{"compound": "schiavinatoite (BNbO4)", "method": "DFT-PBE", "cell volume per atom [Å^3/atom]": 9.1, "measured": "volume 8.81 Å³/atom (diffraction)"}
{"compound": "monoclinic CuF2", "space_group": "P21/c", "system": "(001) surface, 11.7 Å film", "method": "RPBE", "remark": "doubtful: it includes the strain energy of another functional's geometry", "E_surf [J/m²]": 0.32}
{"compound": "zinc-blende ZnS", "space_group": "F-43m", "system": "(110) surface, 15.2 Å thick", "method": "PET-MAD-S 1.6 (machine-learned potential)", "E_surf [J/m²]": 0.55}
{"compound": "Al2B3As5", "space_group": "R3m", "method": "DFT-PBE", "remark": "doubtful: it includes the strain energy of another functional's geometry", "E_f [eV/atom]": 0.03}
{"compound": "ScInGa2O6", "space_group": "P-3m1", "method": "DFT-PBE", "unit-cell edge length a [angstrom]": 3.346, "c lattice constant [angstrom]": 12.01}
{"compound": "ordered InAs0.5Sb0.5", "space_group": "P-4m2", "system": "neutral In antisite on the Sb site, 32-atom cell, μi = μi(pure element)", "method": "PET-OMat-S (machine-learned potential)", "E_f [eV]": 1.26}
{"compound": "ordered Sn1.5GeSi0.5N4", "space_group": "Pm", "system": "neutral Ge-site vacancy (site 2 of 2), 28 atoms per supercell", "method": "DFT-PBEsol", "total spin magnetic moment of the cell [μ_B]": 4.001}
{"compound": "CuO", "space_group": "P4_2/mmc", "system": "(101) surface, 10.2 Å thick", "method": "DFT-PBEsol", "density of states within about 0.2 eV of the Fermi energy [states/eV per atom]": 0.625}
{"compound": "Ti3Co2NiSi3", "space_group": "Amm2", "system": "(110) surface, 5.2 Å thick", "method": "DFT-PBE", "mean nearest-neighbor separation [angstrom]": 2.316, "film thickness (nucleus to nucleus) [angstrom]": 4.558, "closest atom–atom distance [angstrom]": 2.212}
{"compound": "NaNO2", "space_group": "Imm2", "system": "N-site S, substitution level 1/8", "method": "DFT-PBEsol", "energy of substitution [eV]": -1.50}
{"compound": "NaGa4", "space_group": "I4/mmm", "system": "(100) surface, 8.4 Å film", "method": "DFT-PBEsol", "workfunction [eV]": 3.90}
{"compound": "TiSi", "space_group": "Cmmm", "system": "(010) surface, 10.3 Å thick", "method": "MACE-MPA-0 (machine-learned potential)", "E_surf [J/m²]": 1.23}